Simulation summary

Al5Si (Cmmm) / MACE-MPA-0 (machine-learned potential) / volume per atom 15.9 Å³/atom
HOSeY (No. 11), under biaxial strain of -1.5% in the (001) plane / r²SCAN / volume per atom 16.5 Å³/atom
Cd2HfO4 (C2/m), +0.75% biaxial strain in the (001) plane / MS-PBEl / volume per atom 14.4 Å³/atom
L12 Ni3Sn (No. 221), +1.6% uniaxial deformation along [001] / PET-OMAD-S (machine-learned potential) / volume per atom 12.5 Å³/atom [experimental value: unstrained Ni3Sn (Pm-3m): volume = 13.03 Å³/atom (diffraction)]
IrPtRh2 (No. 119) / GGA-PBEsol / volume per atom 14.0 Å³/atom
MoNbTaW (No. 99) / GGA-PBEsol / volume per atom 16.4 Å³/atom
Th2N2Se (P-3m1), -1% uniaxial strain along [1-100] / LAK / volume per atom 20.9 Å³/atom
InMnPtRh (No. 216) / GGA-PBEsol / volume per atom 15.4 Å³/atom
SrMgO2 (P4/nmm) / HSE06 / volume per atom 13.7 Å³/atom
Cd2Mg2SSe2Te (No. 38) / PET-MAD-S 1.6 (machine-learned potential) / volume per atom 28.2 Å³/atom
Br2HTl (No. 140) / GGA-PBEsol / volume per atom 26.7 Å³/atom
AlAu2GaSe4 (No. 121) / MACE-MPA-0 (machine-learned potential) / volume per atom 25.2 Å³/atom
InNaSe2 (No. 5) / PET-MAD-S 1.6 (machine-learned potential) / volume per atom 26.4 Å³/atom [experimental value: InNaSe2 (R-3m): volume = 23.79 Å³/atom (diffraction)]
InAlSe2 (Cc) / GGA-PBEsol / volume per atom 25.8 Å³/atom
SeZr (No. 129) / r²SCAN+D3(BJ)-ATM / volume per atom 20.4 Å³/atom
BiGa2Sb5Sn2Zn2 (No. 5) / r²SCAN / volume per atom 31.2 Å³/atom